[PET-OMAD-S (machine-learned potential)] Cd3 Pb1 S3 Se1 [#160], at 2 GPa: volume per atom = 26.7 Å3/atom
[LDA] Cr1 Fe1 Ir2 [#47], +3% biaxial strain in the (001) plane: volume per atom = 12.9 Å3/atom
[rev-vdW-DF2] GeSb4Se7 [P-3m1]: volume per atom = 26.3 Å3/atom
[PET-MAD-S 1.6 (machine-learned potential)] Ir7 Sn1 [#225], +2.4% uniaxial strain along [110]: volume per atom = 14.9 Å3/atom
[rigid-ion Morse (force field)] O10 Sn3 Sr4 [#139], +2.4% biaxial strain in the (100) plane: volume per atom = 14.6 Å3/atom
[r2SCAN] copper germanium telluride (Cu₂GeTe₃) [#9]: volume per atom = 26.8 Å3/atom
[PBEsol] Ga1 In6 P6 Sb1 [#160]: volume per atom = 25.8 Å3/atom
[SevenNet-0 (machine-learned potential)] O6 Pb2 Sc1 Ta1 [#127], -3% uniaxial strain along [100]: volume per atom = 13.6 Å3/atom
[r2SCAN+rVV10] rock-salt indium monophosphide [#225]: volume per atom = 20.5 Å3/atom [expt.: InP (F-43m): volume 25.03 Å³/atom (diffraction)]
[r2SCAN] V4IrNi3 [R-3m], at 1.5 GPa (remark: doubtful): volume per atom = 12.5 Å3/atom
[r2SCAN+D4] In4Te2SeS [R3m], +1.5% biaxial strain in the (0001) plane: volume per atom = 32.5 Å3/atom
[r2SCAN] B1 C2 Sc2 Ta2 [#1]: volume per atom = 14.0 Å3/atom
[MS-B86bl] Cr1 Rh5 [#123], -1.2% uniaxial strain along [100]: volume per atom = 13.2 Å3/atom
[r2SCAN] anti-CdI2-type CTa₂, at 7.5 GPa: volume per atom = 13.5 Å3/atom [expt.: CTa2 (P-3m1) at ambient pressure: volume 13.77 Å³/atom (293 K, diffraction)]
[GFN1-xTB (tight binding)] Pt1 Ru9 [#187], at 2.5 GPa: volume per atom = 14.4 Å3/atom
[r2SCAN] Ca1 Pb1 Te2 [#123]: volume per atom = 33.9 Å3/atom
[PET-OMat-S (machine-learned potential)] Ta2W3N5 [Amm2]: volume per atom = 10.6 Å3/atom
[r2SCAN+rVV10] SnC6Si [Amm2], -1% uniaxial strain along [010]: volume per atom = 15.6 Å3/atom
[PET-OMat-S (machine-learned potential)] BaCaCuZn4Ge3 [P-4m2]: volume per atom = 20.5 Å3/atom
[SevenNet-l3i5+D3(BJ) (machine-learned potential)] K2MoOCl5 [I4mm], -1% uniaxial strain along [100]: volume per atom = 25.7 Å3/atom [expt.: unstrained K2MoOCl5 (Pnma): volume 25.21 Å³/atom (diffraction)]
[PET-MAD-S 1.6 (machine-learned potential)] Na2 Se4 Si1 Zn1 [#121]: volume per atom = 26.1 Å3/atom
[r2SCAN] Au1 Bi1 Cs2 [#63]: volume per atom = 44.7 Å3/atom
[PET-OMAD-S (machine-learned potential)] Hg1 Pb3 S6 Sn2 [#12]: volume per atom = 24.1 Å3/atom
[SG4] Pd1 Pt2 Sb2 [#166], +1% uniaxial strain along [11-20]: volume per atom = 19.4 Å3/atom